{"compound": "HoAgS2", "space_group": "I41/amd", "method": "DFT-PBEsol", "formation energy [eV/atom]": -1.31}
{"compound": "monoclinic Ge1 Si1", "space_group": "Pm", "method": "LAK", "remark": "doubtful: it includes the strain energy of another functional's geometry", "formation energy [eV/atom]": 0.03}
{"compound": "NbGeC2", "space_group": "P3m1", "method": "DFT (LDA)", "remark": "doubtful: it includes the strain energy of another functional's geometry", "formation energy [eV/atom]": 0.29}
{"compound": "trigonal Hf1 Se6 Sn1 Zr1", "space_group": "P3m1", "method": "SevenNet-0 (machine-learned potential)", "formation energy [eV/atom]": -0.89}
{"compound": "orthorhombic C2 Nb1 Ta1", "space_group": "Ama2", "method": "DFT (LDA)", "remark": "doubtful: it includes the strain energy of another functional's geometry", "formation energy [eV/atom]": -0.24}
{"compound": "monoclinic N1 O1 Ta1", "space_group": "C2/m", "method": "SCAN", "remark": "doubtful: it includes the strain energy of another functional's geometry", "formation energy [eV/atom]": -2.13}
{"compound": "rhombohedral N5 Nb3 Ta2", "space_group": "R-3m", "method": "PET-MAD-S 1.6 (machine-learned potential)", "formation energy [eV/atom]": -1.09}
{"compound": "MoPtMn2", "space_group": "F-43m", "method": "MACE-MPA-0 (machine-learned potential)", "formation energy [eV/atom]": 0.04}
{"compound": "trigonal Al1 In5 Pd3", "space_group": "P3m1", "method": "DFT-PBEsol", "formation energy [eV/atom]": -0.42}
{"compound": "trigonal Mo1 S4 Sn1", "space_group": "P3m1", "method": "rev-vdW-DF2", "formation energy [eV/atom]": -0.53}
{"compound": "Mg2Pt", "space_group": "P6222", "observed": "Mg2Pt (I4/mcm): formation enthalpy -0.6758 eV/atom (powder, 298 K, solution calorimetry in tin)", "method": "MACE-MPA-0 (machine-learned potential)", "formation energy [eV/atom]": -0.68}
{"compound": "orthorhombic Ge1 Mo1 Si1", "space_group": "Fdd2", "method": "BLYP", "remark": "doubtful: it includes the strain energy of another functional's geometry", "formation energy [eV/atom]": 0.16}